We ran r²SCAN on the (100) surface of Cs2TiClBr5 [I4mm] (11.2 Å film) and found that its VBM depth below vacuum is 6.58 eV.
We ran MS1 on a sheet of MgI2 [R-3m] (thickness of 3 layers) and found that its VBM depth below vacuum is 6.66 eV.
When the (100) surface of KFeAgF6 [C2] (5.9 Å film) is calculated with PBEsol, the VBM depth below vacuum is 6.90 eV.
When the (1 0 0) facet of GeSe [Imm2] (11.3 Å thick film) is calculated with r²SCAN+rVV10, the VBM depth below vacuum is 5.25 eV. Experiment gives GeSe (orthorhombic layered, Pnma) an ionisation energy of 5.12 eV ((100) face, UPS).